DFT results

rev-vdW-DF2 predicts that 3R-gallium monoselenide has a mean atomic volume of 24.9 Å^3/atom. As measured, GaSe (P63/mmc) has a volume of 24.24 Å³/atom (diffraction).

DFT-r2SCAN gives Ag2YGaGeO6 (C2, No. 5) (external pressure of 6 GPa) an effective mass of electrons of 0.46 m0.

DFT-PBEsol predicts that ordered Hf0.75Zr0.25PdGe (Cm, No. 8) (uniaxial [100] strain of +1%) has a mean atomic volume of 17.2 Å^3/atom.

DFT-r2SCAN gives C14H26PdO6 (P-1, No. 2) (remark: doubtful: it includes the strain energy of another functional's geometry) a ΔE_f of -0.38 eV/atom.